DFT results

Measurements on MnRhAs (P-62m) find an ordered moment of 3.55 μB (for Mn, roughly, at 6 K, by neutron diffraction). Calculations on MnRhAs (P$\bar{6}$2m) (up-up-down spin configuration) with PBEsol+SOC yield a density of states within about 0.2 eV of the Fermi energy of 0.906 states/eV per atom, a maximum local spin moment of 3.341 μ_B, a maximum magnitude of the site-projected orbital moment of 0.021 μ_B and a ΔE vs. the calculation with initially parallel spins of 179.5 meV per Mn atom.
Calculations on Ru$_{4}$Rh$_{3}$Co (Pm) (under biaxial strain of +0.8% in the (001) plane) with r2SCAN meta-GGA yield a density of states within about 0.2 eV of the Fermi energy of 0.985 states/eV per atom, a spin polarization P close to the Fermi level of 6.43 % and a maximum local spin moment of 1.993 μ_B.
Calculations on NbV$_{2}$C (Cmcm) with WC yield a density of states within about 0.2 eV of the Fermi energy of 0.520 states/eV per atom.
With SCAN, we obtain for Pb$_{3}$Hg$_{2}$S$_{4}$Te (R3m) (at p = 6 GPa) a density of states within about 0.2 eV of the Fermi energy of 0.095 states/eV per atom.
With DFT (PBEsol), we obtain for Hf$_{4}$ZrRh (P4/mmm) (+0.5% axial strain in the [001] direction) a density of states within about 0.2 eV of the Fermi energy of 1.015 states/eV per atom, a strain energy per atom of 0.023 meV/atom and a longitudinal stress in uniaxial tension (+) or compression (−) of 0.325 GPa.
With DFT (PBEsol), we obtain for Sn2Pd2Nd (I4/mmm) (remark: doubtful) a density of states within about 0.2 eV of the Fermi energy of 2.139 states/eV per atom and a spin polarization P close to the Fermi level of 69.01 %.
With DFT (PBEsol), we obtain for NbNi$_{2}$ (Fd$\bar{3}$m) (under biaxial strain of -0.8% in the (001) plane) a density of states within about 0.2 eV of the Fermi energy of 1.663 states/eV per atom, a strain energy per atom of 1.766 meV/atom and an average of the two in-plane principal stresses (tension taken as positive) of -2.626 GPa.
With r2SCAN meta-GGA, we obtain for MoCr$_{2}$Ge (Ama2) a density of states within about 0.2 eV of the Fermi energy of 0.667 states/eV per atom.
Calculations on ZrTaMo$_{4}$ (Cmmm) (sheared by +2.4% between the [010] and [001] axes) with DFT (PBEsol) yield a density of states within about 0.2 eV of the Fermi energy of 0.541 states/eV per atom, a strain energy per atom of 2.381 meV/atom and a shear component of the stress tensor of 1.992 GPa.
With PBEsol+D3(BJ), we obtain for Cu$_{3}$BiS$_{4}$ (P$\bar{4}$3m) a density of states within about 0.2 eV of the Fermi energy of 0.635 states/eV per atom.
With optB88-vdW, we obtain for indium monoarsenide (InAs) (P6$_{3}$/mmc) a density of states within about 0.2 eV of the Fermi energy of 0.409 states/eV per atom and a Fermi velocity averaged over the Fermi surface of 7.454 10⁵ m/s.
Calculations on TiCo (Pm$\bar{3}$m) (under biaxial strain of -1% in the (110) plane) with LDA (VWN) yield a density of states within about 0.2 eV of the Fermi energy of 1.339 states/eV per atom, a Fermi velocity averaged over the Fermi surface of 3.301 10⁵ m/s and a maximum local spin moment of 0.000 μ_B.
With MS-PBEl, we obtain for CN (F$\bar{4}$3m) a density of states within about 0.2 eV of the Fermi energy of 0.568 states/eV per atom, a Fermi velocity averaged over the Fermi surface of 6.282 10⁵ m/s and a relative total energy (Pnnm phase taken as zero) of 2138 meV/atom.
Calculations on Ca$_{2}$MgPt$_{4}$Ge$_{3}$ (P$\bar{4}$m2) (under biaxial strain of -3% in the (110) plane) with HSE06 hybrid DFT yield a density of states within about 0.2 eV of the Fermi energy of 0.348 states/eV per atom.
Calculations on Pt$_{7}$Cu (Fm$\bar{3}$m) (under biaxial strain of +2% in the (001) plane) with optB88-vdW yield a density of states within about 0.2 eV of the Fermi energy of 1.303 states/eV per atom.
Calculations on Zr4Pd5In (P4/mmm) (+1% uniaxial strain along [110]) with vdW-DF2 yield a density of states within about 0.2 eV of the Fermi energy of 1.031 states/eV per atom.
Calculations on Ca$_{2}$IrAlO$_{6}$ (C2/m) with OFR2 yield a density of states within about 0.2 eV of the Fermi energy of 0.499 states/eV per atom, a spin polarization P close to the Fermi level of -21.00 % and a maximum local spin moment of 0.736 μ_B.
Calculations on ZrNbPt$_{2}$Pd$_{4}$ (P4/mmm) with TPSS yield a density of states within about 0.2 eV of the Fermi energy of 0.912 states/eV per atom.
Calculations on AuGaSTe (P3m1) (constrained to the InGaSTe lattice) with r2SCAN+rVV10 yield a density of states within about 0.2 eV of the Fermi energy of 0.362 states/eV per atom.
Calculations on Mn$_{5}$GaAl$_{4}$ (P4/mmm) with DFT (PBEsol) yield a density of states within about 0.2 eV of the Fermi energy of 0.929 states/eV per atom, a spin polarization P close to the Fermi level of -79.01 % and a maximum local spin moment of 1.852 μ_B.
With HSE12+SOC, we obtain for TaNb$_{3}$C$_{2}$N$_{2}$ (P3m1) a density of states within about 0.2 eV of the Fermi energy of 0.370 states/eV per atom.
With DFT (PBEsol), we obtain for metallic silver (Ag) (under biaxial strain of +0.75% in the (111) plane) a density of states within about 0.2 eV of the Fermi energy of 0.264 states/eV per atom and a Fermi velocity averaged over the Fermi surface of 14.17 10⁵ m/s.
With DFT-LDA, we obtain for PtZrSe$_{3}$Te (Pm) (+1.5% [001] uniaxial strain, lateral dimensions fixed) a density of states within about 0.2 eV of the Fermi energy of 0.209 states/eV per atom.
With r2SCAN+D3(BJ)-ATM, we obtain for trizinc dinitride (Zn$_{3}$N$_{2}$) (P$\bar{3}$m1) a density of states within about 0.2 eV of the Fermi energy of 0.022 states/eV per atom.
With DFT-LDA, we obtain for V$_{2}$RhCo (P4/mmm) (constrained to the V$_{2}$RhPt lattice) a density of states within about 0.2 eV of the Fermi energy of 1.323 states/eV per atom and a Fermi velocity averaged over the Fermi surface of 3.063 10⁵ m/s.
With vdW-DF, we obtain for CaCu3PdZn2 (Fmm2) (-0.8% biaxial strain in the (001) plane) (remark: doubtful) a density of states within about 0.2 eV of the Fermi energy of 0.343 states/eV per atom.
With HSE03, we obtain for Mn$_{3}$Pt$_{4}$Cu (P4/mmm) (remark: not the ground state; doubtful: it relaxed to a cell whose proportions differ from the given one's by over 8%) a density of states within about 0.2 eV of the Fermi energy of 0.224 states/eV per atom, a spin polarization P close to the Fermi level of -13.47 % and a maximum local spin moment of 4.382 μ_B.
With rev-vdW-DF2, we obtain for WTiTe$_{4}$ (Cmm2) a density of states within about 0.2 eV of the Fermi energy of 0.680 states/eV per atom.
With r2SCAN+D3(BJ), we obtain for ZrTiTe4 (P2/m) (+1% uniaxial strain along [001]) a density of states within about 0.2 eV of the Fermi energy of 0.304 states/eV per atom, a strain energy per atom of 0.665 meV/atom and a longitudinal stress in uniaxial tension (+) or compression (−) of 0.776 GPa.
Calculations on Fe$_{2}$Pd$_{4}$SeS$_{3}$ (Cm) with DFT-LDA yield a density of states within about 0.2 eV of the Fermi energy of 0.524 states/eV per atom.
Calculations on YSc$_{2}$S$_{3}$ (P$\bar{3}$m1) (-3% [11$\bar{2}$0] uniaxial strain, lateral dimensions fixed) with DFT (PBEsol) yield a density of states within about 0.2 eV of the Fermi energy of 0.444 states/eV per atom, a strain energy per atom of 9.910 meV/atom and a longitudinal stress in uniaxial tension (+) or compression (−) of -5.844 GPa.
With r2SCAN meta-GGA, we obtain for CsRb$_{3}$Rh$_{2}$Sb$_{4}$ (Amm2) (remark: doubtful) a density of states within about 0.2 eV of the Fermi energy of 0.423 states/eV per atom.